| Crystal | Symmetry | Case | Theory | Remark | Result | observed |
|---|---|---|---|---|---|---|
| γ′-Co$_3$Ti | - | - | MEAM (force field) | - | atomic volume 11.7 Å^3/atom | volume 11.80 Å³/atom (diffraction) |
| RbAlS2 | Ama2 | (110) surface, 13.1 Å film | r²SCAN | - | E$_{vac}$ − E$_{CBM}$ 2.31 eV | - |
| VTi$_3$O$_8$ | Immm | neutral $\mathrm{O_{i}}$, 36-atom host supercell, chemical potentials taken from the elemental phases | optB88-vdW | doubtful: it includes the strain energy of another functional's geometry | E$_f$ 0.58 eV | - |
| SnS$_2$ | Fd-3m | - | r²SCAN | - | unit-cell parameter a 10.44 Å | - |
| Pt$_5$Cr | Cmmm | - | MS-PBEl | - | density of electronic states g(E) within roughly 0.2 eV on either side of the Fermi level 1.213 states/eV per atom; spin polarization near the Fermi level 32.59 %; largest on-site spin moment 2.858 μ_B | - |
| ZrHf$_4$CN$_4$ | I4mm | $\mathrm{S_{N}}$ (site 1 of 4), substituted fraction x = 1/20 | GGA-PBEsol | - | density of electronic states g(E) within roughly 0.4 eV on either side of the Fermi level 0.265 states/eV per atom | - |
| NbMoAs$_3$ | C2/m | - | r²SCAN | - | unit-cell parameter a 13.96 Å; cell length b 3.303 Å; cell length c 10.06 Å | - |
| YTeBr | Pmmn | two-dimensional (2D) nanosheet, 1 ML | DFT-LDA | doubtful: it includes the strain energy of another functional's geometry | E$_{form}$ -1.71 eV/atom | - |
| Fe5Co | P4/mmm | Ni substituting for Co, 1 in 4 | GGA-PBEsol | - | density of electronic states g(E) within roughly 0.4 eV on either side of the Fermi level 0.838 states/eV per atom; spin polarization near the Fermi level -1.66 %; net spin magnetisation per cell 54.54 μ_B; largest on-site spin moment 2.616 μ_B | - |
| Ge2N2O | Cmc21 | Br substituting for N, 1 in 16 | HSE | doubtful: it includes the strain energy of another functional's geometry | substitutional energy 4.51 eV | - |
| AlGaBAs$_3$ (100) surface | Imm2 | 5.6 Å slab | vdW-DF3-opt2 | - | workfunction 5.19 eV | - |
| Cu$_3$AsSe$_4$ | P-43m | $\mathrm{Br_{Se}}$, substituted fraction x = 1/16 | r²SCAN | - | substitutional energy -0.41 eV | - |